compound & symmetry & case & functional & remark & result & experimental value \\
\hline
La5Sn3 & P63/mcm & - & PET-OMAD-S (machine-learned potential) & doubtful: it relaxed to a cell whose proportions differ from the given one's by over 8% & atomic volume 32.2 Å³/atom & - \\
HgMnSeTe & P3m1 & - & MACE-MPA-0 (machine-learned potential) & - & bulk modulus K 38 GPa & - \\
GdLuO3 & P3m1 & - & HSEsol & - & theoretical energy band gap 5.72 eV & - \\
rock salt silicon carbide & - & - & DFT-PBE & - & DOS near EF (about ±0.2 eV) 0.139 states/eV per atom; average electron speed at the Fermi level 5.274 10⁵ m/s & - \\
rock salt lead selenide & - & - & GFN1-xTB (tight binding) & - & atomic volume 26.0 Å³/atom & volume 28.67 Å³/atom (298 K, diffraction) \\
rhombohedral antimony selenide & R-3m & - & DFT (LDA) & - & atomic volume 25.2 Å³/atom & Sb2Se3 (Pnma): volume 26.92 Å³/atom (diffraction) \\
Mg2GeSiO6 & Cc & +4.5% shear strain between [100] and [010] & rigid-ion Morse (force field) & - & σ_shear 1.175 GPa & - \\
3R-tantalum disulfide & - & - & r2SCAN+D3(BJ) & - & lowest zone-centre optic mode frequency (negative when imaginary) 232.5 cm^-1 & - \\
ZrSnS4 & - & sheet, on the lattice of ZrSnSe4 & DFT-HSE06 & - & theoretical energy band gap 1.28 eV & - \\
NiTi2 & Fd-3m & +2.4% uniaxial strain along [001] & DFT-PBEsol & - & mass density 5.901 g cm⁻³; mean distance to the closest neighbouring atom 2.504 angstrom; distance from titanium to the closest atom in its first coordination shell 2.441 angstrom; distance from Ti to its farthest first-shell neighbor 3.022 angstrom; average lateral strain -0.916 % & - \\
zinc blende mercury selenide & - & - & WC & - & atomic volume 29.0 Å³/atom & volume 28.07 Å³/atom (diffraction) \\
HfMoO8Ti2 & Cmm2 & - & DFT-HSE06 & - & magnetization M 0.17 μB/atom & - \\
ordered Hf0.5Ti0.5N & Pmmn & +3% biaxial strain in the (001) plane, other dimensions held & DFT-PBE & - & DOS near EF (about ±0.2 eV) 0.395 states/eV per atom & - \\
AgCrS2 & R3m & no spin & DFT-PBEsol & - & atomic volume 15.4 Å³/atom & AgCrS2 (R3m): volume 17.93 Å³/atom (4 K, diffraction) \\
GeSn3S3Se5 & P3m1 & - & rev-vdW-DF2 & - & atomic volume 24.2 Å³/atom & - \\
C54 titanium disilicide & - & +2% uniaxial strain along [001] & PET-OMat-S (machine-learned potential) & - & strain energy 5.597 meV/atom; σ (uniaxial, tension positive) 6.203 GPa & - \\
scandium aluminate (ScAlO3) & C2/m & - & DFT-PBE & doubtful: it includes the strain energy of another functional's geometry & heat of formation -3.26 eV per atom & - \\
HfZr2TiO8 & C222 & - & PET-OMat-S (machine-learned potential) & - & atomic volume 13.8 Å³/atom & - \\
Ag2AuSn & P3m1 & - & PET-OMat-S (machine-learned potential) & without LO-TO splitting & top zone-centre optical mode 148 cm^-1 & - \\
InN & F-43m & - & PBE+D3(BJ) & - & energy relative to wurtzite 9.25 meV/atom & - \\
YAg4In & F-43m & -0.5% biaxial strain in the (001) plane & DFT (LDA) & doubtful & DOS near EF (about ±0.2 eV) 0.077 states/eV per atom & - \\
C3Si & P-4m2 & +1% biaxial strain in the (001) plane & rSCAN & - & theoretical energy band gap 1.85 eV & - \\
tin disulfide (SnS2) & I-42d & +2.4% biaxial strain in the (001) plane & DFT-r2SCAN & - & εs 8.2 & unstrained SnS2 (P-3m1): static permittivity 6.2 (along c, infrared reflectivity) \\
Co3NiRu3 & R3m & +3% uniaxial strain along [0001] & DFT-PBEsol & - & DOS near EF (about ±0.2 eV) 1.438 states/eV per atom; spin polarization near the Fermi level -23.46 %; maximum local spin moment 1.512 μ_B; σ (uniaxial, tension positive) 11.82 GPa & - \\